* C$_{2}$MoSi [#160], Ta-on-Mo substitution (Ta$_\text{Mo}$), 25% Ta-doped: PBE density of states N(E) averaged over approximately E$_{F}$ ± 0.4 eV 0.421 states/eV per atom
* rock salt PbSe [#225], I-on-Se substitution (I$_\text{Se}$), 1/16 substitution: r2SCAN+rVV10 (remark: doubtful) ΔE$_{sub}$ 0.31 eV
* NaS$_{2}$Y [#166], (11-20) surface plane, slab thickness = 9.8 Å: PBE E$_{vac}$ − E$_{VBM}$ 4.71 eV
* nickeline (AsNi) [#194], (11-20) surface plane, slab thickness = 7.3 Å: PBE surface energy per unit area 0.89 J m⁻²
* Al$_{2}$Li$_{3}$ [#166]: rev-vdW-DF2 density of states N(E) averaged over approximately E$_{F}$ ± 0.2 eV 0.198 states/eV per atom
* AlIn2Ga3Sb6 [P31m]: PBEsol formation energy -0.08 eV/atom
* AuNi$_{2}$Sn [#225], (110) surface plane, slab thickness = 4.3 Å: PBEsol mean distance to the closest neighbouring atom 2.578 Å, separation of the film's two opposite outermost atomic planes 2.589 Å, minimum atomic pair distance r$_{min}$ 2.572 Å
* YInAl2N4 [R3m], (11-20) surface, 7.8 Å film: PBEsol surface energy per unit area 1.76 J m⁻²
* fcc Ni, (110) surface plane, slab thickness = 8.7 Å: PBEsol electron work function 4.22 eV; vs experiment: work function = 5.04 eV (fcc, single crystal, (110) face, photoemission)
* AlAsBrCu [#24], Pb-on-Al substitution (Pb$_\text{Al}$), 12.5% Pb-doped, at a (001) biaxial strain of -1.6% (ordered structure's axes): PBE average nearest-neighbor distance at the 4-coordinate dopant site 3.039 Å, volume change per atom 7.626 %
* NiSe [#129], freestanding sheet, layer count 4: PBE+D3(BJ) cleavage energy 0.88 J m⁻²
* AlGa$_{2}$N$_{4}$Sc [#111], Co-on-Al substitution (Co$_\text{Al}$), 1/4 substitution: PBE unit-cell edge length a 4.609 Å, unit cell dimension c 4.594 Å, average nearest-neighbor distance at the 4-coordinate dopant site 1.962 Å, volume change per atom 0.236 %
* As$_{2}$Ni [#225], (111) surface plane, slab thickness = 6.7 Å: PW91 (remark: doubtful: it includes the strain energy of another functional's geometry) surface energy per unit area 0.57 J m⁻²
* Ga$_{5}$P$_{4}$Sb [#44]: GLLB-SC conduction-band effective mass 0.09 m₀
* B2 LaZn, (110) surface plane, slab thickness = 5.3 Å: r2SCAN (remark: doubtful: it includes the strain energy of another functional's geometry) surface energy per unit area 0.89 J m⁻²
* Al$_{2}$CoRu [#123], (110) surface plane, slab thickness = 6.2 Å: PBE density of states N(E) averaged over approximately E$_{F}$ ± 0.2 eV 1.105 states/eV per atom
* SnSi2Ge3 [I-4m2], (100) surface, 4.1 Å film, hydrogen-capped: r2SCAN surface energy referenced to the bulk and molecular H$_{2}$ 0.264 J m⁻²
* SrBiSbO6 [P312]: WC arithmetic mean of the Voigt and Reuss shear moduli 39.22 GPa, polycrystalline Young's modulus (Hill) 102.5 GPa, maximum phonon frequency at Γ (simulation cell) 598.0 cm^-1, ν$_{H}$ 0.307, longitudinal acoustic velocity (polycrystalline average) 4.808 km/s, speed of sound (shear waves, polycrystal) 2.537 km/s
* Al$_{2}$GaP$_{3}$ [#44]: HSE06@PBE calculated bandgap 2.33 eV
* GaInO$_{3}$ [#148]: r2SCAN+D3(BJ) volume per atom 11.0 Å3/atom; vs experiment: GaInO3 (P63/mmc): volume = 11.42 Å³/atom (diffraction)
* HfN$_{3}$NbZr [#44], (010) surface plane, slab thickness = 9.0 Å: PBE surface energy per unit area 1.42 J m⁻²
* MgMnO$_{6}$Ti$_{2}$ [#146], neutral Mg-site vacancy (V$_\text{Mg}$), 40-atom host supercell: LDA total magnetization of the cell 18 μB, maximum local spin moment 4.505 μB
* As$_{2}$K$_{2}$Pd [#63], (100) surface plane, slab thickness = 13.2 Å: HSE06 electron affinity χ 2.15 eV
* AlCu [#166], (10-11) surface plane, slab thickness = 9.6 Å: PBE (remark: doubtful) density of states N(E) averaged over approximately E$_{F}$ ± 0.2 eV 0.312 states/eV per atom